AlGaN₂ (P3m1) was studied in DFT-PBEsol, where its elastic stiffness c13 equals 98.34 GPa, its elastic stiffness c33 equals 381.1 GPa, its elastic stiffness c44 equals 96.97 GPa, its ν (Hill average) equals 0.260, its empirically estimated Vickers hardness equals 16.93 GPa and its v_L (polycrystal) equals 8.545 km/s.
Ga₂Y (P6/mmm) was studied in DFT-PBEsol, where its elastic stiffness c13 equals 46.22 GPa, its elastic stiffness c33 equals 96.88 GPa, its elastic stiffness c44 equals 62.71 GPa, its ν (Hill average) equals 0.208, its v_L (polycrystal) equals 5.051 km/s and its polycrystalline shear wave velocity equals 3.065 km/s.
scheelite-type MoSrO₄ (I4₁/a) was studied in DFT-PBEsol, where its elastic stiffness c13 equals 46.08 GPa, its elastic stiffness c33 equals 104.3 GPa, its elastic stiffness c44 equals 33.74 GPa, its ν (Hill average) equals 0.298, its v_L (polycrystal) equals 4.957 km/s and its polycrystalline shear wave velocity equals 2.660 km/s. In experiments on it, the C13 is 48 GPa (ultrasound velocities), the C33 is 104.2 GPa (tetragonal), the C44 is 35 GPa (tetragonal), the Poisson's ratio is 0.301 (Hill average from single-crystal elastic constants, ultrasonic pulse), the longitudinal speed of sound is 5.106 km/s (298 K, Hill average from single-crystal elastic constants, ultrasonic pulse) and the transverse speed of sound is 2.712 km/s (Hill average from single-crystal elastic constants, ultrasonic pulse).
Within DFT-PBEsol, TaTiRu2 (P4/mmm) is found to have an elastic stiffness c13 of 218.8 GPa, an elastic stiffness c33 of 322.6 GPa, an elastic stiffness c44 of 96.27 GPa, an isotropically averaged Drude plasma energy of 4.823 eV, an ω_p (basal plane) of 4.710 eV and a c-axis Drude plasma frequency of 5.042 eV.